Task: estimate the MACE-MPA-0 (machine-learned potential) result for Ca3SbBr3 [Pm-3m].
Answer: bulk modulus 33 GPa

Q: What does r2SCAN0 give for SrZrP2O8 [C2/m]?
A: The calculated smallest direct gap is 7.084 eV.

Task: estimate the DFT (r2SCAN) result for Mg$_{3}$SSe$_{2}$ [Immm, orthorhombic] (-1% biaxial strain in the (001) plane).
Answer: longest distance from Se to its first shell of neighbours 2.747 Å and strain normal to the (001) plane 0.552 %

Task: estimate the vdW-DF2 result for NaTlIn$_{2}$Cl$_{4}$ [P2/m, monoclinic] (remark: doubtful).
Answer: hole mass (harmonic mean over directions) 0.484 m_e

Task: estimate the DFT (r2SCAN) result for Mg$_{2}$BiS [R$\bar{3}$m, rhombohedral].
Answer: lattice constant a 3.796 Å, lattice constant c 21.35 Å, density 5.415 g/cm³ and mean distance to the nearest neighbour 2.736 Å

Task: estimate the DFT-PBEsol result for BaZnTiSe$_{4}$ [P4/nbm, tetragonal].
Answer: elastic Debye temperature 202.7 K

Task: estimate the hybrid DFT (HSE06) result for CaIr$_{2}$SiGe [I4mm, tetragonal] (-1% biaxial strain in the (100) plane).
Answer: calculated band gap 0.00 eV

Experimentally, HgO (Imm2) has a volume of 16.13 Å³/atom (diffraction).
Q: What does DFT-PBEsol give for HgO [P6$_{3}$mc, hexagonal]?
A: The volume is 17.1 Å³ per atom.

Q: What does PET-MAD-S 1.6 (machine-learned potential) give for PbCd4SeTe4 [I4/mmm]?
A: The shear modulus (Hill average) is 24.05 GPa, the Young's modulus (Hill average) is 61.93 GPa, the elastic constant C11 is 83.57 GPa, the elastic constant C12 is 37.92 GPa, the elastic constant C13 is 29.86 GPa and the elastic constant C33 is 76.69 GPa.

Q: What does DFT-PBEsol give for Sr$_{6}$Te$_{4}$SSe [C2/m, monoclinic]?
A: The longitudinal speed of sound in a polycrystal is 3.879 km/s, the transverse speed of sound in a polycrystal is 2.265 km/s and the elastic Debye temperature is 232.3 K.

Task: estimate the DFT (LDA) result for Rb$_{2}$CN$_{2}$ [C2/m, monoclinic].
Answer: mean electron mass 0.61 electron masses

Q: What does DFT-PBEsol give for TiTaCSi [Pmm2, orthorhombic]?
A: The density of states within about 0.2 eV of the Fermi level is 0.564 states/eV per atom, the shear modulus (Hill average) is 76.38 GPa, the Young's modulus (Hill average) is 200.8 GPa, the Poisson's ratio (Hill average) is 0.314, the longitudinal speed of sound in a polycrystal is 5.872 km/s and the transverse speed of sound in a polycrystal is 3.057 km/s.

Task: estimate the DFT-PBEsol result for KIrS$_{2}$ [R$\bar{3}$m, rhombohedral].
Answer: mean electron mass 0.38 electron masses

Task: estimate the HSEsol result for VHg2 [I4/mmm].
Answer: volume 18.0 Å³ per atom

Task: estimate the hybrid DFT (HSE06) result for Ge$_{2}$BiInTe$_{5}$ [Cm, monoclinic].
Answer: energy of formation -0.15 eV per atom

Task: estimate the EAM (force field) result for WPt$_{2}$Cu [P4/mmm, tetragonal] (+1.5% biaxial strain in the (100) plane) (remark: without LO-TO splitting).
Answer: top optical phonon 193 cm⁻¹

As measured, PdSn (B31, Pnma) has a band gap of 0 eV (a metal, no gap).
Task: estimate the DFT-PBEsol result for PdSn [P6$_{3}$/mmc, hexagonal].
Answer: calculated band gap 0.00 eV

Task: estimate the DFT (r2SCAN) result for TiRuCu$_{4}$ [F$\bar{4}$3m, cubic].
Answer: electron-phonon coupling constant λ 0.435 and electrons' mean free path at 300 K 2.429 nm

Q: What does mBEEF give for K2TiF4Cl2 [C2/m] (remark: doubtful)?
A: The hole mass (harmonic mean over directions) is 6.363 m_e.

Q: What does hybrid DFT (HSE06) give for IrPt [Pmma, orthorhombic]?
A: The lowest optical phonon at the zone centre (negative if imaginary) is -34.67 cm⁻¹.

Task: estimate the PET-OMat-S (machine-learned potential) result for CaMgLaGa [F$\bar{4}$3m, cubic] (remark: without LO-TO splitting).
Answer: top optical phonon 200 cm⁻¹

Task: estimate the r2SCAN+SOC result for LuSc$_{3}$C$_{2}$F$_{4}$ [Cm, monoclinic].
Answer: calculated band gap 1.18 eV

Q: What does DFT (LDA) give for Ga$_{2}$Al$_{3}$As$_{5}$ [Cm, monoclinic] (-2.4% uniaxial strain along [100])?
A: The calculated band gap is 1.10 eV.

Q: What does r2SCAN50 give for Cd$_{2}$Zn$_{3}$S$_{2}$Se$_{3}$ [R3m, rhombohedral]?
A: The calculated smallest direct gap is 4.317 eV.